orthorhombic CoCu3NiRu2 (Imm2) | DFT-r2SCAN | mean atomic volume 12.0 Å^3/atom
Ti2Co3Ga (P-3m1) | MACE-MPA-0 (machine-learned potential) | mean atomic volume 12.6 Å^3/atom
orthorhombic CGe3 (Pmmn) | MACE-MPA-0 (machine-learned potential) (remark: doubtful: it relaxed to a cell whose proportions differ from the given one's by over 8%) | mean atomic volume 16.9 Å^3/atom
tetragonal CuHf4Zr (P4/mmm) | DFT-PBEsol | mean atomic volume 19.9 Å^3/atom
hexagonal HfSnTi (P-62m) | DFT-r2SCAN | mean atomic volume 20.4 Å^3/atom
monoclinic LaO6Y3 (Cm) | DFT-r2SCAN | mean atomic volume 14.3 Å^3/atom
tetragonal AlMnSi (I4mm) | PET-OMat-S (machine-learned potential) | mean atomic volume 12.2 Å^3/atom
orthorhombic InO3Y | DFT-PBEsol | mean atomic volume 12.8 Å^3/atom; vs lab value: InO3Y (P63cm): volume 13.86 Å³/atom (diffraction)